Calculated properties

When Co3NiSi8 (Cmmm) is calculated with GFN1-xTB (tight binding), the atomic volume is 13.9 Å3/atom.
When C (Fd-3m) is measured, the shear modulus is 532.6 GPa (diamond, single crystal, GHz-ultrasonic interferometry), the Young's modulus is 1140 GPa (diamond, approximate), the C11 is 1079 GPa (diamond, single crystal, 298 K, adiabatic), the C12 is 125 GPa (cubic, single crystal) and the C44 is 577.4 GPa (cubic, 298 K). When C (Fd-3m) is calculated with DFT (PBEsol), the isotropic shear modulus μ (Hill approximation) is 526.0 GPa, the Hill-averaged Young's modulus is 1136 GPa, the elastic constant C11 is 1069 GPa, the elastic constant C12 is 141.5 GPa and the elastic constant C44 is 572.2 GPa.
When tetragonal PbTiO3 (P4mm) is calculated with PBE0, the calculated Eg is 3.97 eV.
We ran DFT (PBE) on CsRbLi4Cl6 (C2/m) (-0.5% (001) biaxial strain) and found that its lattice parameter a is 6.867 Å, its unit cell dimension b is 12.52 Å, its c lattice constant is 6.905 Å, its ρ_calc is 2.609 g/cm³, its mean nearest-neighbour distance is 2.577 Å and its shortest Rb–neighbor distance in the first coordination shell is 3.434 Å.
We ran MACE-MPA-0 (machine-learned potential) on Li2NbBiO6 (R3) (remark: without LO-TO splitting) and found that its ω_max(Γ) is 675 cm-1.
We ran DFT (PBE) on CuZr (Cm) and found that its atomic volume is 17.6 Å3/atom.
Experimentally, MgTiO3 (geikielite, R-3) at ambient pressure has a band gap of 3.7 eV. We ran mBJ on MgTiO3 (P4mm) (at 10 GPa) and found that its calculated direct gap Eg,dir is 4.206 eV.
We ran revPBE on a sheet of TiS2 and found that its calculated direct gap Eg,dir is 0.488 eV.